CsCl-type LaMg was studied in DFT-r2SCAN, where its V/N equals 31.5 Å³ per atom. Experiment gives it a volume of 31.29 Å³/atom (diffraction). chromium palladium nickel boride (CrPd₂NiB₂) in C222 was studied in DFT-PBE, where its net magnetization equals 0.24 μ_B/atom. germanium disulfide (GeS₂) in Ibam (+2.4% biaxial (001) strain at constant perpendicular cell length) was studied in SCAN, where its me* equals 0.70 m_e. SnReS₃Se in P3m1 was studied in vdW-DF, where its E_form equals -0.33 eV per atom. alpha-quartz germanium dioxide in P3₂21 was studied in PW91 (remark: doubtful: it includes the strain energy of another functional's geometry), where its E_form equals -1.56 eV per atom. As measured, it has a formation enthalpy of -557.82 kJ/mol (hexagonal, 298 K). Within SevenNet-0 (machine-learned potential), NaPb2S6I in Fm-3m is found to have a frequency of the lowest Γ-point optical mode (negative values denote imaginary frequencies) of -155.9 cm⁻¹. Within DFT-PBEsol, BaCaIrO4 in I4mm is found to have an E_form of -2.01 eV per atom. the In-Cu-Sn compound InCuSn in I4/mmm was studied in PBEsol+D3(BJ), where its DOS within ~0.2 eV of EF equals 0.322 states/eV per atom. tantalum tin oxide (Ta₃SnO₆) in P6₃/mcm was studied in MACE-MPA-0 (machine-learned potential), where its frequency of the lowest Γ-point optical mode (negative values denote imaginary frequencies) equals -42.10 cm⁻¹. MnNiH4 in Cmmm was studied in revPBE, where its net magnetization equals 0.56 μ_B/atom. cubic strontium titanate in Pm3̄m was studied in DFT-PBE, where its calculated min. direct gap equals 2.175 eV. Experimentally, it has a smallest direct gap of 3.75 eV (perovskite, ellipsometry). Within HSE03, In3GaTe2Se2 in P3m1 is found to have a calculated min. direct gap of 0.667 eV. silver copper bromide (AgCuBr₂) in R3m (+1.5% uniaxial deformation along [0001]) was studied in GFN1-xTB (tight binding) (remark: doubtful), where its orientationally averaged effective hole mass (harmonic average) equals 2.626 m_e. Within DFT-r2SCAN, Sr₂PbGeO₆ in Fm3̄m is found to have an E_form of -2.17 eV per atom. Within MACE-MPA-0 (machine-learned potential), Mg2LiIr3In2 in P-4m2 is found to have a frequency of the lowest Γ-point optical mode (negative values denote imaginary frequencies) of 61.72 cm⁻¹. Within WC, ordered Cd₀.₅Zn₀.₅Te in R3m (-1.2% isotropic strain within the (0001) plane) is found to have a me* of 0.05 m_e.